Calculated properties

We ran PBE on BiHfBaNaO₆ (P4₂/mmc, no. 131) and found that its relative energy vs. F4̄3m ordering is 0.116 meV atom⁻¹.

We ran r2SCAN on ordered W₀.₅Mo₀.₅O₃ (P4mm, no. 99) (+2% isotropic strain within the (001) plane) and found that its V/N is 14.4 A^3/atom.

When InSc₅N₆ (Cmmm, no. 65) (+2% isotropic strain within the (100) plane) is calculated with HSEsol, the calculated Eg (direct) is 1.521 eV.

When fluorite TiO₂ is calculated with LDA, the electron effective mass m* is 0.63 m₀. Measurements on TiO2 (anatase, I41/amd) find an electron mass of 1 m_e (single crystal).

When ordered Hf₁.₅Zr₁.₅Al₃C₅ (P3m1, no. 156) (at a pressure of 5 GPa) is calculated with PBE, the V/N is 11.9 A^3/atom.

When B2 YRh (Pm-3m) is calculated with PBEsol, the Drude plasma energy ħω_p averaged over directions is 4.278 eV and the directionally averaged resistivity–mean free path product is 14.80 10⁻¹⁶ Ω m².

We ran PBE on Te (Pm3̄m, no. 221) and found that its V/N is 32.7 A^3/atom. Experiment gives Te (P3121) a volume of 33.94 Å³/atom (diffraction).

We ran PBE on antifluorite K₂Te (-0.5% isotropic strain within the (110) plane) and found that its density is 2.458 g cm⁻³, its mean nearest-neighbor separation is 3.554 angstrom, its shortest Te–neighbor distance in the first coordination shell is 3.554 angstrom, its longest Te bond length in the first coordination shell is 3.567 angstrom and its perpendicular strain ε⊥ along the (110) normal is 0.388 %. Experimentally, unstrained K2Te (fluorite, Fm-3m) has a density of 2.52 g/cm³ (pycnometric).

When ZnPbSe₂ (P6₃mc, no. 186) is calculated with PET-MAD-S 1.6 (machine-learned potential), the V/N is 30.2 A^3/atom.

We ran SCAN on NiPd₂MoGe₂ (P4̄m2, no. 115) (remark: doubtful: it includes the strain energy of another functional's geometry) and found that its E_form is -0.17 eV per atom.

We ran HSE06 on ordered InP₀.₅As₀.₅ (R3m, no. 160) and found that its calculated Eg (direct) is 0.595 eV.

When Zn₂CdSeTe₂ (Cm, no. 8) (+2.4% equibiaxial strain in (010), other strain components zero) is calculated with Stillinger-Weber (force field), the E_strained − E_unstrained is 13.14 meV atom⁻¹ and the average in-plane stress (tensile positive) is 2.966 GPa.

When Zr₂Au (I4/mmm, no. 139) is calculated with r2SCAN, the mean density of states in a window of roughly ±0.2 eV centred on EF is 0.439 states/eV per atom.

When HgPb₃Se₄ (R3̄m, no. 166) is calculated with LDA, the calculated bandgap is 0.26 eV.

We ran r2SCAN on InF₃ (R3̄c, no. 167) (at a pressure of 8 GPa) and found that its relative volume change is -14.54 %.

We ran r2SCAN on NiTi₂ (I4/mcm, no. 140) and found that its density is 5.810 g cm⁻³, its mean nearest-neighbor separation is 2.527 angstrom, its lattice constant a is 6.001 angstrom, its lattice parameter c is 4.902 angstrom and its ⟨dNN⟩ (Ti site, 15-fold coordination) is 2.931 angstrom.

When CdCl₂ (R3̄m, no. 166) is calculated with PET-OMat-S+D3(BJ) (machine-learned potential), the V/N is 25.2 A^3/atom. In the lab, it shows a volume of 24.94 Å³/atom (diffraction).

When ordered In₀.₅Al₀.₅P₀.₅Sb₀.₅ (Pmm2, no. 25) (uniaxial strain ε = -1.2% along [001]) is calculated with PBEsol, the lattice constant a is 4.222 angstrom, the unit cell dimension b is 4.293 angstrom, the lattice parameter c is 5.932 angstrom, the density is 4.550 g cm⁻³, the mean nearest-neighbor separation is 2.519 angstrom and the shortest Al–neighbor distance in the first coordination shell is 2.434 angstrom.

When Ga₂AlYN₄ (I4̄, no. 82) (uniaxial strain ε = +0.8% along [001]) is calculated with optB88-vdW, the electron effective mass m* is 0.26 m₀.

We ran PBE+U on NiCo₂YO₆ (Cmcm, no. 63) and found that its magnetization M is 0.50 μB per atom.

When Hf₂Si₂SO₇ (Cm, no. 8) (+5.4% [100]/[010] shear strain) is calculated with r2SCAN, the mean nearest-neighbor separation is 1.740 angstrom, the shortest Si–neighbor distance in the first coordination shell is 1.615 angstrom and the longest Si bond length in the first coordination shell is 1.672 angstrom.

When wurtzite BeSe (+1.5% isotropic strain within the (0001) plane) is calculated with PBE, the E_strained − E_unstrained is 7.326 meV atom⁻¹ and the average in-plane stress (tensile positive) is 4.330 GPa.

We ran GFN1-xTB (tight binding) on ordered InP₀.₇₅As₀.₂₅ (Pm, no. 6) and found that its bulk modulus B0 is 64 GPa.

When wurtzite GaAs (P6₃mc, no. 186) (-1.2% isotropic strain within the (0001) plane) is calculated with LDA (remark: without LO-TO splitting), the highest phonon wavenumber at q = 0 (without LO–TO splitting) is 281 cm-1. Experiment gives GaAs (P63mc) a highest zone-centre phonon of 267 cm⁻¹ (nanostructure, Raman scattering at room temperature).

When andalusite (Al₂SiO₅) (-0.75% isotropic strain within the (001) plane) is calculated with rigid-ion Morse (force field), the V/N is 10.4 A^3/atom. When unstrained Al2SiO5 (Pnnm) is measured, the volume is 10.71 Å³/atom (295 K, diffraction).

We ran LDA on NbTaZrN₃ (Imm2, no. 44) (-1.2% isotropic strain within the (001) plane) and found that its V/N is 10.6 A^3/atom.

When Al2PAs (P-4m2) (on the lattice of Ga2PAs) is calculated with PET-OMAD-S (machine-learned potential), the lowest zone-center optical phonon frequency (negative if imaginary) is 77.90 cm-1.

We ran GW (G₀W₀@PBEsol) on TaScO₄ (Pc, no. 7) and found that its calculated Eg (direct) is 4.634 eV.

When Ni₃Pd₃CoMn (P4̄m2, no. 115) (-1.5% isotropic strain within the (100) plane) is calculated with PET-OMat-S (machine-learned potential), the V/N is 12.8 A^3/atom.

We ran r2SCAN on AlTi₆SiC₄ (P6̄m2, no. 187) (+3% isotropic strain within the (0001) plane) and found that its perpendicular strain ε⊥ along the (0001) normal is -1.473 %.

When SiGe (Pmma) (+0.5% biaxial strain in the (001) plane) is calculated with GFN1-xTB (tight binding) (remark: without LO-TO splitting), the highest phonon wavenumber at q = 0 (without LO–TO splitting) is 429 cm-1. Experiment gives Si0.5Ge0.5 (diamond-type random alloy, Fd-3m) a highest zone-centre phonon of 490 cm⁻¹ (film, 300 K, Raman scattering).

When Ti₂GaLiO₆ (P4/mmm, no. 123) is calculated with PBE, the V/N is 11.4 A^3/atom.